Formula & Symmetry & Case & Functional & Remark & Result & measured \\
\hline
MnNb2O6 & Pbcn & on the r2SCAN+D3 structure & HSE06 & on the structure from r²SCAN+D3 & electronic permittivity 4.96 & - \\
tetragonal PtS & - & single point on the r2SCAN geometry & r2SCANh & - & calculated least direct gap 1.52 eV & optical gap 0.8 eV (tetragonal, B17, polycrystal) \\
Au2 Y1 & I4/mmm, #139 & - & BEEF-vdW & - & formation energy -0.85 eV/atom & formation enthalpy -253.8 kJ/mol (high-temperature direct synthesis calorimetry) \\
ScMn$_{2}$ Laves phase & - & - & PBE & - & lattice constant c 8.168 Å & a = 5.03, c = 8.19 Å (MgZn2 type (C14)) \\
B1 Fe1 O4 Pb1 & Pnma, #62 & - & revTPSS & - & spin moment of Fe 3.61 μB & - \\
xenotime YPO$_{4}$ & - & - & SCAN & without LO-TO splitting & highest zone-center phonon frequency 1062 cm-1 & highest zone-centre phonon 1058 cm⁻¹ (Raman) \\
Zr3Al & Pm-3m & - & BLYP & - & spin moment of Zr 0.00 μB & - \\
PbCrO4 & P21/c & - & r2SCAN+rVV10 & - & calculated least direct gap 2.04 eV & band gap 2.3 eV \\
monoclinic MoO2 & P21/c & - & r2SCAN & - & cell angle β 120.21 degrees & - \\
Eu1 Pd2 Si2 & I4/mmm, #139 & - & r2SCAN & - & volume 17.8 Å³/atom & - \\
Heusler Co$_{2}$MnGe & - & - & vdW-DF2 & - & lattice constant a 5.872 Å & a = 5.744 Å (Cu2MnAl type) \\
Bi3 Cl1 O4 & C2/c, #15 & - & r2SCANh & - & calculated band gap 3.73 eV & band gap 3.16 eV (powder, optical absorption edge) \\
K2SO4 & Pnma & - & r2SCAN+D4 & - & bulk modulus 36 GPa & - \\
Ga2 S4 Sr1 & Fddd, #70 & - & revPBE & - & electronic permittivity 5.01 & - \\
wulfenite (PbMoO4) & I41/a & - & LDA & - & bulk modulus 83 GPa & bulk modulus 71 GPa (from elastic constants) \\
Heusler Co2MnSi & Fm-3m & - & BLYP & - & formation energy -0.27 eV/atom & formation enthalpy -169.6 kJ/mol (powder, 298 K, high-temperature direct synthesis calorimetry) \\